First-principles data

- YSc2AlN4 in R3m: DFT-r2SCAN (remark: without LO-TO splitting) top optical phonon 688 cm-1
- tetragonal GaIn2PSb2 in I-4m2, #119, -1% axial strain in the [001] direction: DFT-r2SCAN mean transverse strain 0.333 %
- hexagonal BaMoS3 in P63/mmc, #194: PET-OMat-S (machine-learned potential) bulk modulus 49 GPa
- normal spinel magnesium orthostannate, at p = 2.5 GPa: DFT-PBEsol volume 11.1 Å³/atom
- hexagonal indium(II) telluride (InTe) in P63/mmc, #194: r2SCAN+D3(BJ) (remark: doubtful: it includes the strain energy of another functional's geometry) energy of formation -0.45 eV/atom; vs experimental value: InTe (I4/mcm): formation enthalpy = -71.2 kJ/mol, or -0.369 eV/atom (298.15 K, direct synthesis in a calorimetric bomb)
- tetragonal C5PbSi4 in I-4, #82: DFT-PBEsol bulk modulus 194 GPa
- D023 titanium trialuminide: MACE-MPA-0 (machine-learned potential) volume 15.5 Å³/atom
- CsI in Fm-3m: DFT-PBEsol mean electron mass 0.34 m_e; vs experimental value: CsI (CsCl type, Pm-3m): electron mass = 0.96 m_e (polaron mass)
- HfNb3O8 in C222: DFT-r2SCAN energy of formation -2.96 eV/atom
- orthorhombic monocalcium ferrite (CaFe2O4) in Cmcm, #63, -1% axial strain in the [001] direction: DFT-PBEsol net moment 1.00 μB/atom
- cubic vanadium metal (V) in Im-3m, #229: EAM (force field) volume 13.9 Å³/atom; vs experimental value: volume = 13.85 Å³/atom (diffraction)
- ZnTeO4 in P2/c: DFT-PBEsol (remark: doubtful: it includes the strain energy of another functional's geometry) energy of formation -0.90 eV/atom
- rhombohedral KMn2O3Rb in R-3m, #166, at p = 3 GPa: DFT-r2SCAN density of states within about 0.2 eV of the Fermi level 0.348 states/eV per atom, spin polarisation near the Fermi level 66.04 %, largest spin moment on one atom 3.489 μB
- 4H-Ag in P63/mmc, started as P63/mmc: DFT-PBEsol volume 16.7 Å³/atom; vs experimental value: volume = 18.04 Å³/atom (diffraction)
- orthorhombic B3N4Sb in Pmm2, #25: PBE+D3(BJ) density 3.331 g/cm³, mean distance to the nearest neighbour 1.481 Å, lattice constant a 2.638 Å, lattice constant b 6.464 Å, lattice constant c 6.147 Å, mean distance from the Sb site to its 3 nearest neighbours 2.234 Å
- YHf2Nb in Pmm2: PET-OMat-S (machine-learned potential) volume 23.1 Å³/atom